Task: estimate the r²SCAN result for monoclinic ScGa₂Al₃N₆ (No. 8).
Answer: theoretical energy band gap 3.6 eV

Q: What does PBE0@PBE give for the (11-20) surface of CdZnSSe (P3m1) (8.2 Å film)?
A: The theoretical energy band gap is 3.5 eV.
When Cd0.5Zn0.5S0.5Se0.5 (wurtzite, P63mc) is measured, the band gap is 2.45 eV (film, 300 K, optical transmission).